Calculated properties

- scandium silver selenide (ScAgSe₂) (space group R3m, no. 160), lattice parameters set to ScAgS₂ values: GGA-PBE effective mass of electrons 0.54 m_0
- CuPt-ordered GaAlAs2 (space group R3m), +1.5% uniaxial strain along [0001]: CHGNet 0.3.0 (machine-learned potential) total energy per atom referenced to zero strain 0.785 meV/atom, uniaxial stress (+ tensile, − compressive) 0.580 GPa
- ordered Si₀.₅Ge₀.₅ (space group R3̄m, no. 166), biaxially strained by +1% in the (0001) plane: GFN1-xTB (tight binding) total energy per atom referenced to zero strain 2.266 meV/atom, mean in-plane normal stress in the tension-positive convention 1.540 GPa
- HfSnSi₂O₈ (space group I4̄m2, no. 119): MACE-MPA-0 (machine-learned potential) (remark: without LO-TO splitting) ω_max(Γ) 963 1/cm
- manganese chloride (MnCl₃) (space group P3₂12, no. 153): r²SCAN+rVV10 (remark: not the ground state) theoretical E_gap 0.42 eV
- CsAsF₆ (space group R3̄, no. 148), lattice parameters set to RbAsF₆ values: GGA-PBEsol effective mass of electrons 0.92 m_0
- ZrSi₅N₈ (space group I4̄, no. 82): GFN1-xTB (tight binding) (remark: without LO-TO splitting) ω_max(Γ) 839 1/cm
- hafnium aluminum nitride (Hf₄AlN₃) (space group P6₃/mmc, no. 194), biaxially strained by +1% in the (0001) plane: PET-OMAD-S (machine-learned potential) cell volume per atom 13.6 Å3/atom
- scandium gallium oxide (ScGaO₃) (space group Pnma, no. 62): LDA (VWN) theoretical E_g^dir 3.990 eV
- yttrium aluminum nitride (Y₃AlN₄) (space group R3̄m, no. 166): r²SCAN G_VRH 94.41 GPa, modulus of elasticity (Hill average) 241.4 GPa, elastic tensor component C11 310.4 GPa, elastic tensor component C12 138.0 GPa, elastic tensor component C13 90.08 GPa
- thortveitite-type In₂Si₂O₇, biaxially strained by +1% in the (001) plane: GGA-PBE total energy per atom referenced to zero strain 1.426 meV/atom, mean in-plane normal stress in the tension-positive convention 1.815 GPa
- L12 ScAl₃ (space group Pm3̄m, no. 221): vdW-DF-cx N(E) within ~0.2 eV of E_F 0.320 states/eV per atom, mean Fermi speed 7.429 10⁵ m/s, G_VRH 71.02 GPa, modulus of elasticity (Hill average) 167.9 GPa, elastic tensor component C11 179.0 GPa, elastic tensor component C12 42.70 GPa; vs experiment: shear modulus = 68.4 GPa (polycrystal, ultrasonic pulse echo), Young's modulus = 166 GPa (L1_2, 298 K)